Simulation summary

Formula	Symmetry	Functional	Volume [Å³/atom]	measured
Si₃C₄	Pbam	r²SCAN+rVV10	10	-
SrGe₅(P₂Se₆)₃	Pc	r²SCAN+rVV10	25	-
BN	Pm	r2SCAN	9	BN (F-43m): volume = 5.91 Å³/atom (diffraction)
PdF2-type CoF₂	-	r2SCAN	11	CoF2 (P42/mnm): volume = 11.68 Å³/atom (diffraction)